{"formula": "hexagonal YSi₂(10-11) surface", "case": "10.4 Å film", "experimental value": "YSi2 (phase not stated): work function = 3.48 eV (thermionic emission)", "xc": "GGA-PBEsol", "work function Φ [eV]": 4.05}
{"formula": "hexagonal tantalum vanadium nitride (Ta₂VN₃)", "sg": "#187", "case": "Vac_V×, 24-atom cell, from the pure elements", "xc": "GGA-PBEsol", "formation energy E_f [eV]": 4.53}
{"formula": "trigonal hafnium zirconium titanium telluride (HfZrTiTe₆)", "sg": "#156", "case": "V_Te× (site 1 of 6), 36-atom cell", "xc": "rVV10", "DOS within ~0.4 eV of E_F [states/eV per atom]": 0.518}
{"formula": "tetragonal yttrium bismuth oxide (Y₂BiO₂)", "sg": "#139", "case": "Sn_Bi, 1 in 5", "xc": "r²SCAN", "substitution energy [eV]": 0.63}
{"formula": "monoclinic Ga₃Al₅N₄P₄", "sg": "#6", "case": "Hg_Ga (next to 3 N and 1 P), 1 in 6", "xc": "optB88-vdW", "substitution energy [eV]": 1.91}
{"formula": "monoclinic Ga-Al compound Ga₅Al₇(100) surface", "sg": "#12", "case": "19.7 Å film", "xc": "GGA-PBEsol", "surface energy per unit area [J m⁻²]": 0.77}
{"formula": "orthorhombic Ti-Ta-Mo compound TiTaMo₂", "sg": "#63", "xc": "LDA", "remark": "doubtful: it includes the strain energy of another functional's geometry", "ΔE_f [eV/atom]": -0.11}
{"formula": "hexagonal rubidium lead arsenide (RbPbAs)", "sg": "#186", "xc": "r²SCAN+rVV10", "calculated largest eigenvalue gap in the neighborhood of the Fermi level [eV]": 0.569, "calculated ε(lowest unoccupied) − ε(highest occupied) [eV]": 0.569}
{"formula": "monoclinic titanium aluminum niobium carbide (TiAlNb₂C₄)", "sg": "#12", "case": "(010) slab, 7.7 Å film", "xc": "r²SCAN", "DOS within ~0.2 eV of E_F [states/eV per atom]": 0.316}
{"formula": "monoclinic niobium cobalt bismuth antimonide (Nb₆Co₂BiSb)", "sg": "#6", "xc": "PET-OMat-S (machine-learned potential)", "G_Hill [GPa]": 51.27, "modulus of elasticity (Hill average) [GPa]": 136.6, "highest Gamma-point phonon wavenumber of the calculated cell [cm^-1]": 336.7, "mixing energy relative to Nb₃CoBi and Nb₃CoSb in the P21/m structure [meV per atom]": 3.073, "ν_VRH": 0.333, "longitudinal sound speed in the polycrystalline material [km s⁻¹]": 4.752}
{"formula": "rock-salt InP", "sg": "Fm-3m", "xc": "r²SCAN+SOC", "DOS within ~0.4 eV of E_F [states/eV per atom]": 0.468}
{"formula": "Nb3Mo3CN5", "sg": "P3m1", "case": "neutral Nb vacancy (site 3 of 3), 48-atom cell", "xc": "MS-B86bl", "DOS within ~0.4 eV of E_F [states/eV per atom]": 0.440}
{"formula": "tetragonal calcium iron silicide (CaFe₂Si₂)", "sg": "#139", "case": "Ge_Si, 1 in 10", "xc": "GGA-PBEsol", "DOS within ~0.4 eV of E_F [states/eV per atom]": 0.875, "spin polarization P close to the Fermi level [%]": -40.23, "net spin magnetic moment per cell [μB]": 7.212, "largest atomic spin magnetic moment [μB]": 0.880}
{"formula": "cubic Ni-Mn-In compound Ni₂MnIn(110) surface", "sg": "#225", "case": "6.3 Å film", "xc": "GGA-PBEsol", "average distance from each atom to its closest neighbor [Å]": 2.497, "height difference between the highest and lowest nuclei in the film [Å]": 4.782, "minimum nearest-neighbour distance [Å]": 2.426}
{"formula": "hexagonal Sr-Ag-In compound SrAgIn(10-10) surface", "sg": "#189", "case": "6.7 Å film", "xc": "vdW-DF-cx", "work function Φ [eV]": 1.89}
{"formula": "trigonal hafnium vanadium gallium nitride (HfV₃Ga₂N₂)", "sg": "#156", "case": "O_N (next to 3 Hf and 3 V), 1 in 8", "xc": "r²SCAN", "DOS within ~0.4 eV of E_F [states/eV per atom]": 0.674}
{"formula": "monoclinic Co-Ni-Cu compound Co₃NiCu₂", "sg": "#6", "xc": "GGA-PBEsol", "B_0 [GPa]": 208}
{"formula": "tetragonal lead telluride (PbTe₂)", "sg": "#140", "xc": "r²SCAN", "DOS within ~0.4 eV of E_F [states/eV per atom]": 0.113}
{"formula": "wolframite-type InVO₄(001) surface", "sg": "#13", "case": "4.9 Å film", "xc": "GGA-PBEsol", "surface energy per unit area [J m⁻²]": 0.71}
{"formula": "hexagonal Hf₄C₂SbAs", "sg": "#187", "case": "Nb_Hf (site 1 of 2), 1 in 16", "xc": "r²SCAN", "substitution energy [eV]": 0.62}
{"formula": "rhombohedral Mg-Au-In compound Mg₄Au₃In", "sg": "#166", "case": "Mn_Mg (next to 5 Au, 3 In and 6 Mg), 25% Mn", "xc": "GGA-PBEsol", "DOS within ~0.4 eV of E_F [states/eV per atom]": 0.377, "spin polarization P close to the Fermi level [%]": -18.27, "net spin magnetic moment per cell [μB]": 3.647, "largest atomic spin magnetic moment [μB]": 3.704}
{"formula": "hexagonal magnesium oxide (MgO)", "sg": "#186", "experimental value": "MgO (Fm-3m): volume = 9.33 Å³/atom (diffraction)", "xc": "rigid-ion Morse (force field)", "atomic volume [Å3/atom]": 12.1}
{"formula": "tetragonal Zr-Ni-Cu compound Zr₄NiCu", "sg": "#124", "case": "Cu_Zr×, 24-atom cell, from the pure elements", "xc": "LDA", "remark": "doubtful: it includes the strain energy of another functional's geometry", "formation energy E_f [eV]": 1.20}
{"formula": "monoclinic P₂WO₈", "sg": "#12", "case": "Si_P (site 2 of 2), 1 in 8", "xc": "HSE03", "remark": "doubtful", "calculated largest eigenvalue gap in the neighborhood of the Fermi level [eV]": 1.994}
{"formula": "chalcopyrite CdGeP₂", "sg": "#122", "case": "Ta_Ge, 1 in 8", "xc": "r²SCAN+D3(BJ)-ATM", "net spin magnetic moment per cell [μB]": 1, "largest atomic spin magnetic moment [μB]": 0.451}
{"formula": "tetragonal Ti-Nb-Zn compound TiNbZn₂", "sg": "#123", "case": "V_Nb×, 32-atom cell", "xc": "r²SCAN+SOC", "DOS within ~0.4 eV of E_F [states/eV per atom]": 0.706}
{"formula": "tetragonal Au-Mg-Cu compound Au₃Mg₂Cu₂", "sg": "#107", "xc": "optB88-vdW", "DOS within ~0.4 eV of E_F [states/eV per atom]": 0.301}
{"formula": "rhombohedral titanium tantalum niobium carbide (Ti₂TaNbC₃)", "sg": "#160", "case": "Nbᵢ×, 28-atom cell, from the pure elements", "xc": "GGA-PBEsol", "formation energy E_f [eV]": 4.97}
{"formula": "triclinic strontium indium phosphide (Sr₈In₂P)", "sg": "#2", "xc": "r²SCAN+SOC", "DOS within ~0.4 eV of E_F [states/eV per atom]": 0.775}
{"formula": "monoclinic manganese ruthenium bismuth phosphide (MnRuBiP₃)", "sg": "#6", "xc": "GGA-PBEsol", "DOS within ~0.4 eV of E_F [states/eV per atom]": 0.479, "mixing energy relative to MnRuP₄ and MnRuBi₄ in the P2/m structure [meV per atom]": 155.5}
{"formula": "In2AsPS4Se4", "sg": "C2", "xc": "r²SCAN", "average electron effective mass [m_e]": 0.96}
{"formula": "cubic Hf-W-Cr compound HfWCr₄", "sg": "#216", "case": "V_W×, 24-atom cell", "xc": "HSE", "DOS within ~0.4 eV of E_F [states/eV per atom]": 0.542}